Computed values

Calculations on CdHgSnSe4 [I-4] with PET-OMat-S (machine-learned potential) (remark: without LO-TO splitting) yield a highest phonon wavenumber at q = 0 (without LO–TO splitting) of 222 cm-1.
With SevenNet-0 (machine-learned potential), we obtain for SnRuPb$_2$O$_6$ [No. 87] (remark: without LO-TO splitting) a highest phonon wavenumber at q = 0 (without LO–TO splitting) of 688 cm-1.
With WC, we obtain for InLiO [P4/mmm] (remark: without LO-TO splitting) a highest phonon wavenumber at q = 0 (without LO–TO splitting) of 382 cm-1.
Calculations on Au$_{2}$PdSn$_{3}$ [R-3c] with SevenNet-0 (machine-learned potential) (remark: without LO-TO splitting) yield a highest phonon wavenumber at q = 0 (without LO–TO splitting) of 133 cm-1.
With PBE, we obtain for WO3 [Pm-3m] (+1.5% biaxial strain in the (110) plane, other dimensions held) (remark: without LO-TO splitting) a highest phonon wavenumber at q = 0 (without LO–TO splitting) of 545 cm-1.
Calculations on ordered Ge$_{0.125}$Si$_{0.875}$ [P-43m] (+1% uniaxial strain along [111]) with Tersoff (force field) (remark: without LO-TO splitting) yield a highest phonon wavenumber at q = 0 (without LO–TO splitting) of 525 cm-1.
With LDA, we obtain for ordered Sn$_{0.5}$Si$_{0.5}$O$_{2}$ [I-4m2] (remark: without LO-TO splitting) a highest phonon wavenumber at q = 0 (without LO–TO splitting) of 854 cm-1.
Calculations on InGa$_{2}$AlO$_{6}$ [R3] with PBEsol (remark: without LO-TO splitting) yield a highest phonon wavenumber at q = 0 (without LO–TO splitting) of 670 cm-1.
With LDA, we obtain for ZnGeSe$_{2}$ [R-3m] (remark: without LO-TO splitting) a highest phonon wavenumber at q = 0 (without LO–TO splitting) of 188 cm-1.
With r²SCAN+rVV10, we obtain for PbOS [P4/nmm] (remark: without LO-TO splitting) a highest phonon wavenumber at q = 0 (without LO–TO splitting) of 523 cm-1.
Calculations on ordered In$_{0.25}$Al$_{0.75}$N [P3m1] (at 4 GPa) with PBEsol (remark: without LO-TO splitting) yield a highest phonon wavenumber at q = 0 (without LO–TO splitting) of 826 cm-1.
With SevenNet-0 (machine-learned potential), we obtain for a sheet of ScAsSe2Te (remark: without LO-TO splitting) a highest phonon wavenumber at q = 0 (without LO–TO splitting) of 246 cm-1.
With MACE-MPA-0 (machine-learned potential), we obtain for NiPtS2 [P-3m1] (remark: without LO-TO splitting) a highest phonon wavenumber at q = 0 (without LO–TO splitting) of 232 cm-1.
With LDA, we obtain for wurtzite HgTe (+0.75% biaxial strain in the (11-20) plane) (remark: without LO-TO splitting) a highest phonon wavenumber at q = 0 (without LO–TO splitting) of 140 cm-1. Experimentally, HgTe (zinc blende, F-43m) has a highest zone-centre phonon of 116 cm⁻¹ (film, 1.5 K, resonant Raman scattering).
With GFN1-xTB (tight binding), we obtain for ordered Sn$_{0.5}$Si$_{0.5}$C$_{4}$ [Cm] (remark: without LO-TO splitting) a highest phonon wavenumber at q = 0 (without LO–TO splitting) of 1170 cm-1.
Calculations on wurtzite AlAs (+1.2% biaxial strain in the (10-10) plane) with PBEsol (remark: without LO-TO splitting) yield a highest phonon wavenumber at q = 0 (without LO–TO splitting) of 351 cm-1. As measured, unstrained AlAs (zinc blende, F-43m) has a highest zone-centre phonon of 363 cm⁻¹ (Raman).
With PBEsol, we obtain for LiPdAl$_{2}$ [Fm-3m] (remark: without LO-TO splitting) a highest phonon wavenumber at q = 0 (without LO–TO splitting) of 434 cm-1.
With PBE, we obtain for dhcp Al (+1.5% shear strain between [1-100] and [11-20]) (remark: without LO-TO splitting) a highest phonon wavenumber at q = 0 (without LO–TO splitting) of 314 cm-1.
Calculations on a two-dimensional (2D) nanosheet of NbSe$_{2}$ (-1.2% biaxial strain in its plane) with PBE (remark: without LO-TO splitting) yield a highest phonon wavenumber at q = 0 (without LO–TO splitting) of 293 cm-1.
Calculations on NaBiTi$_{2}$O$_{6}$ [R3] (+1.6% uniaxial strain along [0001], other dimensions held) with PBEsol (remark: without LO-TO splitting) yield a highest phonon wavenumber at q = 0 (without LO–TO splitting) of 793 cm-1.
With MACE-MPA-0 (machine-learned potential), we obtain for CoAl$_{2}$O$_{4}$ [Fd-3m] (remark: not the ground state; without LO-TO splitting) a highest phonon wavenumber at q = 0 (without LO–TO splitting) of 695 cm-1. When it is measured, the highest zone-centre phonon is 755 cm⁻¹ (single crystal, Raman).
Calculations on HgCdS2 [P4/mmm] with PBEsol (remark: without LO-TO splitting) yield a highest phonon wavenumber at q = 0 (without LO–TO splitting) of 257 cm-1.
With rVV10, we obtain for GeBi$_{2}$Sb$_{2}$Se$_{7}$ [P3m1] (remark: without LO-TO splitting) a highest phonon wavenumber at q = 0 (without LO–TO splitting) of 187 cm-1.
With PET-OMAD-S (machine-learned potential), we obtain for ZrSi$_{5}$C$_{6}$ [P3m1] (remark: without LO-TO splitting) a highest phonon wavenumber at q = 0 (without LO–TO splitting) of 883 cm-1.